Simulation summary

1. cubic RbKNaP (space group F4̄3m, cubic): HSE computed minimum direct band gap 1.543 eV, reciprocal of the direction-averaged inverse hole effective mass 0.470 m_0
2. monoclinic ScIn₂AlN₄ (space group P2/m, monoclinic): TPSSh computed minimum direct band gap 2.131 eV
3. trigonal Ga₃AlN₄ (space group P3m1, trigonal), +2.4% biaxial strain in (0001), no Poisson relaxation: DD-r²SCANH computed minimum direct band gap 3.721 eV; vs observed: Ga3AlN4 (alloy, P63mc): band gap = 3.95 eV (film, 106 nm, 300 K, spectroscopic ellipsometry)
4. orthorhombic BrCl (space group Cmcm, orthorhombic), ε_biax = +0.5% in the (100) plane: PBE0 computed minimum direct band gap 4.029 eV
5. CdMgSSe (space group P3m1): MS-B86bl computed minimum direct band gap 2.096 eV
6. trigonal Sn₂TiS₃Se₃ (space group P3m1, trigonal), external pressure of 0.5 GPa: N12-SX computed minimum direct band gap 1.085 eV
7. tetragonal MgCd₄O₅ (space group I4̄, tetragonal), -2.25% [001] uniaxial strain, lateral dimensions fixed: HSE computed minimum direct band gap 1.662 eV, strain energy 3.096 meV/atom, uniaxial stress (tension positive) -2.898 GPa
8. rhombohedral Mg₄ZnS₅ (space group R3m, rhombohedral), with the lattice vectors of Mg₄ZnSe₅: DD-RSH-CAM+SOC computed minimum direct band gap 4.121 eV
9. rhombohedral Mg₂Zn₃S₄Te (space group R3m, rhombohedral), ε_biax = +1.5% in the (0001) plane: mBEEF computed minimum direct band gap 1.024 eV
10. orthorhombic NaTe (space group Pbam, orthorhombic): HISS+SOC computed minimum direct band gap 1.052 eV
11. orthorhombic HgF₂ (space group Pnma, orthorhombic), +3% axial strain in the [100] direction: HSE computed minimum direct band gap 2.624 eV, strain energy 2.903 meV/atom, uniaxial stress (tension positive) 1.903 GPa
12. tetragonal Cs₂HgGeSe₄ (space group I4̄2m, tetragonal): HSE computed minimum direct band gap 2.601 eV
13. rhombohedral Ga₈As₅Sb₃ (space group R3m, rhombohedral): HSE computed minimum direct band gap 0.180 eV
14. rhombohedral InGa₃As₄ (space group R3m, rhombohedral): HISS computed minimum direct band gap 1.098 eV; vs observed: In0.25Ga0.75As (alloy, F-43m): band gap = 1.18 eV (film, strained on GaAs, optical measurement)
15. half-Heusler TiCoSb (space group F-43m), +2.4% biaxial strain in the (001) plane, other dimensions held: PBE0 computed minimum direct band gap 3.108 eV
16. Ca2GaNbO6 (space group I4/m): rMGGAC computed minimum direct band gap 4.356 eV
17. AlN (space group Fm-3m): QSGW computed minimum direct band gap 8.569 eV; vs observed: AlN (F-43m): smallest direct gap = 5.93 eV (film, spectroscopic ellipsometry)
18. rhombohedral ScCa₂BiO₆ (space group R3, rhombohedral), +2.25% [0001]/[112̄0] shear strain: GW (G0W0 from HSE06) computed minimum direct band gap 4.846 eV
19. cubic WN₂ (space group Fd3̄m, cubic), ε_biax = +3.6% in the (001) plane: GGA-PBEsol computed minimum direct band gap 0.499 eV
20. wurtz-stannite Ag₂CdSiS₄, ε_biax = +1.6% in the (010) plane: HSE computed minimum direct band gap 2.162 eV, strain energy 2.851 meV/atom, direction-averaged in-plane stress σ_ip (positive for tension) 1.278 GPa; vs observed: unstrained Ag2CdSiS4 (Pmn21): band gap = 2.56 eV (powder, diffuse reflectance)
21. monoclinic Cd₄Hg₂Se₂TeS₃ (space group C2, monoclinic): HSE computed minimum direct band gap 1.155 eV
22. Cu2CdIn2Se3S2 (space group Cm): HSE computed minimum direct band gap 0.956 eV, reciprocal of the direction-averaged inverse hole effective mass 0.374 m_0
23. CaMg2As2 (space group P-3m1), on the lattice of CaMg2P2: GGA-PBEsol computed minimum direct band gap 1.994 eV
24. GeSi4C5 (space group P3m1): r²SCAN computed minimum direct band gap 3.266 eV
25. monoclinic PbSiO₄ (space group P2/c, monoclinic): HSE computed minimum direct band gap 2.384 eV
26. cubic CaPbF₆ (space group Fm3̄m, cubic), external pressure of 6 GPa: evGW0@PBEsol computed minimum direct band gap 8.338 eV
27. rhombohedral TaTe₂H (space group R3m, rhombohedral): LDA computed minimum direct band gap 1.539 eV
28. MgLa2TiO6 (space group R-3): PBE0 computed minimum direct band gap 5.844 eV
29. trigonal Al₆P₂AsSb₃ (space group P3m1, trigonal), ε_biax = -3% in the (112̄0) plane: HSE computed minimum direct band gap 0.564 eV, strain energy 20.11 meV/atom, direction-averaged in-plane stress σ_ip (positive for tension) -4.257 GPa
30. tetragonal AlInO₂ (space group I4mm, tetragonal), +2% [110] uniaxial strain, lateral dimensions fixed: r²SCAN computed minimum direct band gap 2.798 eV
31. BaAu2SiTe3Se (space group P1), -0.8% uniaxial strain along [100]: HSE computed minimum direct band gap 1.367 eV, strain energy 0.178 meV/atom, uniaxial stress (tension positive) -0.210 GPa
32. trigonal MgHg₂ZnTe₄ (space group P3m1, trigonal): RS-DDH computed minimum direct band gap 0.750 eV